RbIn4I5 (space group I4/m) | DFT (LDA) | calculated E_g^dir: 1.681 eV
Bi1 Li1 S1 Se1 (space group R3m, No. 160) | GW (G0W0@r²SCAN) | calculated E_g^dir: 1.941 eV
rhombohedral BFO, -1.5% uniaxial strain along [0001], other dimensions held | PBEsol+SOC | calculated E_g^dir: 0.792 eV
Mg1 O4 Sn3 (space group Pmm2, No. 25) | GW (G0W0@r²SCAN) | calculated E_g^dir: 2.792 eV
LZC (space group R-3, No. 148) | r²SCAN+D3(BJ) | calculated E_g^dir: 4.045 eV
1T-hafnium(IV) selenide, +0.5% uniaxial strain along [0001] | TPSSh | calculated E_g^dir: 2.075 eV; vs experimental value: unstrained HfSe2 (1T, P-3m1): smallest direct gap = 2.02 eV (reflectivity)
cubic strontium dichloride, +2.4% biaxial strain in the (111) plane | DFT-HSE06 | calculated E_g^dir: 6.718 eV; vs experimental value: unstrained SrCl2 (Fm-3m): band gap = 7.5 eV (Cl K and L2)
hexagonal tungsten silicide | TASK | calculated E_g^dir: 0.944 eV
Br2 Ca1 Zn1 (space group R-3m, No. 166), on the lattice of CaHgBr2 | DFT-PBEsol | calculated E_g^dir: 2.549 eV
Al2 Ga1 In1 N4 (space group R-3m, No. 166), +2% biaxial strain in the (0001) plane, other dimensions held | rev-vdW-DF2 | calculated E_g^dir: 2.092 eV
C4 N4 Pt1 Zn1 (space group P4_2/mcm, No. 132) | vdW-DF3-opt1 | calculated E_g^dir: 4.061 eV
Al1 As2 B2 P1 (space group Imm2, No. 44), +3.6% uniaxial strain along [010], other dimensions held | DFT-r2SCAN | calculated E_g^dir: 1.406 eV